Computed values

Crystal  Symmetry  System  Method  Remark  Result  measured
ZrRu7  Fm-3m, #225  -  PBEsol+DMFT  -  theoretical energy gap 0.00 eV  -
Cu3Co4Ru  Cm, #8  -  PET-OMat-S (machine-learned potential)  -  formation energy per atom 0.19 eV atom⁻¹  -
C7H5NO5  P-1  -1.5% biaxial strain in the (001) plane  r2SCAN+D3(BJ)-ATM  -  mean atomic volume 9.6 Å³/atom  unstrained C7H5NO5 (P-1): volume = 9.91 Å³/atom (120 K, diffraction)
C7H8S  P21, #4  +3.6% (010) biaxial strain  HSE06+BSE  -  binding energy of the lowest zero-momentum exciton 1.320 eV; refractive index at 589 nm including excitonic effects 1.854  -
Mn4Fe5Si3  Imm2  -  r²SCAN  -  mean atomic volume 12.0 Å³/atom  -
HgGeTe  C2/m, #12  at 1 GPa  HSE06  -  theoretical energy gap 0.00 eV  -
V8O15  P-1, #2  +0.75% [010] uniaxial strain  HSE06  doubtful  theoretical energy gap 0.75 eV  -
GaB4Sb3P2  R3m, #160  -  SCAN  -  density of states N(E) averaged over approximately EF ± 0.2 eV 0.196 states/eV per atom  -
MgCuO2  I4mm, #107  -  LDA  -  theoretical energy gap 0.00 eV  -
RuIrNi3Al5  P4mm  +2% biaxial strain in the (001) plane  r²SCAN  doubtful  strain energy 5.873 meV per atom  -
YCuSnS3  P21/m, #11  -  SG4  -  formation energy per atom -1.07 eV atom⁻¹  -
Y2Pt3PdGa2  P3m1  -  HISS  -  theoretical energy gap 0.00 eV  -
MgTe2  R-3m, #166  -  HSE06  -  theoretical energy gap 0.00 eV  -
CaYZn2Ga4  Amm2, #38  -  r²SCAN  -  ρ_calc 5.893 g/cc; average nearest-neighbor distance 2.717 Å; lattice parameter a 6.636 Å; b lattice parameter 4.365 Å; lattice parameter c 10.48 Å; mean Zn-site bond distance (CN = 9) 2.828 Å  -
VIrRhCo  Pmmm, #47  at 2 GPa  LDA  -  density of states N(E) averaged over approximately EF ± 0.2 eV 0.605 states/eV per atom; average vF 4.245 10⁵ m/s  -
Pt2B  P63/mmc  -  HSE06  -  theoretical energy gap 0.00 eV  -
HfTi3CrC5  R3m, #160  -0.75% (0001) biaxial strain  PBEsol  -  mean atomic volume 9.9 Å³/atom  -
AgSO3  C2/m, #12  -  r2SCAN+D3(BJ)  -  mean S-site bond distance (CN = 3) 1.510 Å  -
Li2YScS4  P2/m  -  SevenNet-0 (machine-learned potential)  without LO-TO splitting  ω_max(Γ) 313 cm^-1  -
Mn2Ge  P63/mmc, #194  +2.25% (0001) biaxial strain, out-of-plane dimension fixed  PBEsol  -  strain energy 15.53 meV per atom; mean in-plane stress (negative in compression) 8.939 GPa  -
MgCdBe2Te4  P3m1, #156  -  PBEsol  -  C33 107.0 GPa; C44 10.85 GPa; Poisson's ratio (Hill) 0.332; longitudinal wave velocity of the polycrystalline aggregate 3.716 km/s; vt (polycrystal) 1.866 km/s; elastic Debye temperature θD 206.1 K  -
Cu3Ga3SiSe8  P-4, #81  -  r²SCAN  -  mean atomic volume 22.4 Å³/atom  -
CsYHgSe3  Cmcm, #63  -0.75% [010] uniaxial strain  r²SCAN  -  mean atomic volume 31.8 Å³/atom  unstrained CsYHgSe3 (Cmcm): volume = 30.65 Å³/atom (153 K, diffraction)
MnIr2  C2/m, #12  -  BEEF-vdW  not the ground state; doubtful  formation energy per atom -0.10 eV atom⁻¹  -
AlGeTaO6  P42nm, #102  +1% [001] uniaxial strain  r2SCAN0  -  theoretical energy gap 4.82 eV  -
Mn2CoPb  F-43m, #216  -  LDA  -  magnetic moment per atom 1.92 μ_B/atom  -
LiPbCoH6  P3m1, #156  -  optB86b-vdW  doubtful  directionally averaged hole effective mass (harmonic mean) 2.274 mₑ  -
Li2SrGeSe4  I-42m, #121  at 0.5 GPa  r²SCAN  -  conduction-band effective mass 0.39 mₑ  -
La2Pt2Pd2P3  I-4m2, #119  -  r²SCAN  -  density of states N(E) averaged over approximately EF ± 0.2 eV 0.222 states/eV per atom  -
WMoRuCo5  C2, #5  -  r²SCAN  -  mean atomic volume 11.7 Å³/atom  -
CuAl2-type FeGe2  -  sheared by +3% between the [110] and [001] axes  AM05+SOC  -  density of states N(E) averaged over approximately EF ± 0.2 eV 0.519 states/eV per atom; maximum atom-resolved spin moment 1.173 μ_B; largest orbital moment magnitude on any atom 0.037 μ_B  unstrained FeGe2 (I4/mcm): ordered moment = 1 μB (for Fe, 4.2 K, approximate)
Mg4ZnSSe4  P1, #1  under uniaxial strain of -3% in the [001] direction, other dimensions fixed  DD-RSH-CAM  -  theoretical Eg^dir 4.155 eV  -